DFT results

RbCrSe2 (R-3m), spins parallel / DFT-r2SCAN / net magnetic moment μ 0.75 μB/atom
Ir3Fe (No. 221) / DFT-PBEsol / net magnetic moment μ 0.00 μB/atom
Al5Ni2Co2Pt (No. 160) / HSEsol (remark: doubtful) / net magnetic moment μ 0.35 μB/atom
Ni3Pt4Cu (P4/mmm) / HSE03 / net magnetic moment μ 0.58 μB/atom
Pd2RhFe5 (No. 139) / SCAN+rVV10 / net magnetic moment μ 2.05 μB/atom
FeCsI3 (No. 194), ferromagnetic / HISS / net magnetic moment μ 0.80 μB/atom
Al4Pt2CoTa (No. 123) / MS-PBEl / net magnetic moment μ 0.14 μB/atom
Ag5Cr (No. 65) / rVV10 / net magnetic moment μ 0.71 μB/atom
Ni4RuPt3 (No. 25) / MGGAC / net magnetic moment μ 0.45 μB/atom
Ni3Pd (No. 139) / DFT-PBEsol / net magnetic moment μ 0.60 μB/atom; vs measured: Ni0.75Pd0.25 (alloy, Fm-3m): saturation moment per atom = 0.59 μB
Cr2NiScO6 (No. 146) / DFT-PBEsol / net magnetic moment μ 0.30 μB/atom
Al2Rh4FeHg (No. 123) / optB88-vdW / net magnetic moment μ 0.55 μB/atom
In6CuCo5 (No. 65) / TM / net magnetic moment μ 0.28 μB/atom
layered perovskite dipotassium manganese tetrafluoride / DFT-HSE06 / net magnetic moment μ 0.71 μB/atom
NiPt6Fe (No. 123), -2% equibiaxial strain in (001) / PBEsol+SOC / net magnetic moment μ 0.56 μB/atom
Co3Pt5 (P4/mmm) / DFT (LDA) / net magnetic moment μ 0.92 μB/atom